How well do first-principles methods describe δ3-MoN?

### Lattice constant a
| source | value | notes |
|---|---|---|
| HSE06+D3 | 5.634 Å | calculated |
| PBE0 | 5.695 Å | calculated |
| revPBE+D3 | 5.664 Å | calculated |
| revPBE | 5.767 Å | calculated |
| DFT-r2SCAN | 5.737 Å | calculated |
| DFT-HSE06 | 5.692 Å | calculated |
| DFT-PBEsol | 5.681 Å | calculated |
| DFT (LDA) | 5.652 Å | calculated |
| BEEF-vdW | 5.759 Å | calculated |
| PBE+D3 | 5.693 Å | calculated |
| HSEsol | 5.657 Å | calculated |
| vdW-DF2 | 5.909 Å | calculated |
| LAK | 5.799 Å | calculated |
| DFT-PBE | 5.746 Å | calculated |
| expt. | 5.725 Å | hexagonal, superstructure cell with doubled axes |
| expt. | 5.742 Å | hexagonal delta, powder XRD |
| expt. | 5.737 Å | diffraction |

### Bulk modulus
| source | value | notes |
|---|---|---|
| OFR2 | 348 GPa | calculated |
| DFT-PBEsol | 366.9 GPa | calculated |
| revPBE+D3 | 362 GPa | calculated |
| PBE+D3 | 355 GPa | calculated |
| r²SCAN+D4 | 366 GPa | calculated |
| optB86b-vdW | 351 GPa | calculated |
| r²SCAN+rVV10 | 367 GPa | calculated |
| DFT (LDA) | 387 GPa | calculated |
| AM05 | 370 GPa | calculated |
| RPBE | 315 GPa | calculated |
| DFT-r2SCAN | 345 GPa | calculated |
| DFT-PBE | 333 GPa | calculated |
| PBE+U | 211 GPa | calculated |
| rVV10 | 308 GPa | calculated |
| expt. | 345 GPa | powder, synchrotron X-ray diffraction in a diamond anvil cell |
| expt. | 335 GPa | hexagonal delta, powder, synchrotron XRD in diamond-anvil cell |
| expt. | 360 GPa | polycrystal, ultrasonic velocities |

### Volume
| source | value | notes |
|---|---|---|
| optB88-vdW | 10.2 Å³/atom | calculated |
| PBE0 | 9.83 Å³/atom | calculated |
| RPBE | 10.27 Å³/atom | calculated |
| DFT-r2SCAN | 10.04 Å³/atom | calculated |
| DFT-HSE06 | 9.827 Å³/atom | calculated |
| DFT-PBE | 10.13 Å³/atom | calculated |
| revPBE+D3 | 9.77 Å³/atom | calculated |
| DFT-PBEsol | 9.828 Å³/atom | calculated |
| DFT (LDA) | 9.703 Å³/atom | calculated |
| TPSS | 10.12 Å³/atom | calculated |
| MS2 | 9.94 Å³/atom | calculated |
| SevenNet-l3i5 (machine-learned potential) | 10.26 Å³/atom | calculated |
| revPBE | 10.22 Å³/atom | calculated |
| rVV10 | 10.43 Å³/atom | calculated |
| expt. | 10.01 Å³/atom | diffraction |

### Shear modulus
| source | value | notes |
|---|---|---|
| vdW-DF3-opt2 | 220 GPa | calculated |
| optB86b-vdW | 219 GPa | calculated |
| optB88-vdW | 205 GPa | calculated |
| DFT-PBE | 211 GPa | calculated |
| DFT (LDA) | 243 GPa | calculated |
| PBE+U | 140 GPa | calculated |
| revPBE+D3 | 234 GPa | calculated |
| DFT-PBEsol | 232 GPa | calculated |
| r²SCAN+D3 | 210 GPa | calculated |
| PBE+D3 | 227 GPa | calculated |
| vdW-DF-cx | 226 GPa | calculated |
| rVV10 | 193 GPa | calculated |
| revPBE | 203 GPa | calculated |
| DFT-r2SCAN | 202 GPa | calculated |
| expt. | 190 GPa | ultrasonic sound velocities |

### Band gap
| source | value | notes |
|---|---|---|
| PBEsol+DMFT | 0.00 eV | calculated |
| DFT-r2SCAN | 0.00 eV | calculated |
| revTPSS | 0.00 eV | calculated |
| HSEsol | 0.00 eV | calculated |
| DFT-PBEsol | 0.00 eV | calculated |
| DFT (LDA) | 0.00 eV | calculated |
| HSE06+D3 | 0.00 eV | calculated |
| TPSS | 0.00 eV | calculated |
| vdW-DF | 0.00 eV | calculated |
| HSE12s+SOC | 0.00 eV | calculated |
| AM05 | 0.00 eV | calculated |
| rSCAN | 0.00 eV | calculated |
| DFT-PBE | 0.00 eV | calculated |
| DFT-HSE06 | 0.00 eV | calculated |
| expt. | 0 eV | a metal, no gap |

### Lattice constant c
| source | value | notes |
|---|---|---|
| DFT-PBE | 5.663 Å | calculated |
| revTPSS | 5.668 Å | calculated |
| DFT-PBEsol | 5.623 Å | calculated |
| vdW-DF3-opt2 | 5.648 Å | calculated |
| SCAN | 5.641 Å | calculated |
| rVV10 | 5.714 Å | calculated |
| PBE0 | 5.602 Å | calculated |
| r²SCAN0 | 5.578 Å | calculated |
| AM05 | 5.611 Å | calculated |
| r²SCAN+D3(BJ) | 5.638 Å | calculated |
| DFT (LDA) | 5.591 Å | calculated |
| DFT-r2SCAN | 5.642 Å | calculated |
| DFT-HSE06 | 5.601 Å | calculated |
| MS2 | 5.631 Å | calculated |
| expt. | 5.608 Å | hexagonal, superstructure cell with doubled axes |
| expt. | 5.619 Å | powder, neutron diffraction |